| crystal | symmetry | functional | remark | B/G | longitudinal speed of sound [km/s] | shear sound velocity [km/s] | average elastic wave velocity vm [km/s] | TD [K] | lower limit of lattice thermal conductivity [W/m·K] | experiment |
|---|---|---|---|---|---|---|---|---|---|---|
| MgCo3O6 | C2 | r2SCAN+U | - | 1.65 | 6.96 | 4.02 | 4.47 | 622 | 1.8 | - |
| Ni2PdBi4 | C2/m | DFT (r2SCAN) | metallic, and in good metals electrons carry most of the heat | 2.29 | 3.14 | 1.65 | 1.85 | 194 | 0.44 | - |
| InSnF3 | Cmcm | r2SCAN+rVV10 | - | 1.88 | 2.55 | 1.42 | 1.59 | 178 | 0.43 | - |
| La3Rh3Ga | Cmcm | DFT (r2SCAN) | metallic, and in good metals electrons carry most of the heat | 9.17 | 3.48 | 1.07 | 1.22 | 129 | 0.39 | - |
| K2Hf2O5 | Pnna | DFT (r2SCAN) | - | 2.02 | 5.01 | 2.74 | 3.05 | 368 | 0.96 | - |
| Cs2Au2Se3 | C2/c | r2SCAN+rVV10 | - | 2.80 | 1.97 | 0.97 | 1.09 | 101 | 0.21 | - |
| PdBi2 | I4/mmm | r2SCAN+rVV10 | metallic, and in good metals electrons carry most of the heat | 3.71 | 2.66 | 1.19 | 1.34 | 137 | 0.33 | Debye temperature 138 K (tetragonal beta phase, single crystal, calorimetric, relaxation calorimetry) |
| Mg4RhAg3 | P4/mmm | DFT (r2SCAN) | metallic, and in good metals electrons carry most of the heat | 1.99 | 4.62 | 2.53 | 2.83 | 326 | 0.81 | - |
| Bi2SnTe4 | R-3m | r2SCAN+rVV10 | - | 1.52 | 2.86 | 1.69 | 1.88 | 172 | 0.33 | Debye temperature 184 K (single crystal, calorimetric, T^3 term of low-temperature heat capacity) |
| PtZnGe | F-43m | DFT (r2SCAN) | metallic, and in good metals electrons carry most of the heat | 8.13 | 3.80 | 1.24 | 1.41 | 162 | 0.52 | - |
| PuZn2 | Fd-3m | DFT (r2SCAN) | metallic, and in good metals electrons carry most of the heat | 1.70 | 3.36 | 1.93 | 2.14 | 240 | 0.57 | - |
| Mn2IBr2F | P3m1 | r2SCAN+U+rVV10 | - | 3.04 | 3.04 | 1.45 | 1.63 | 169 | 0.40 | - |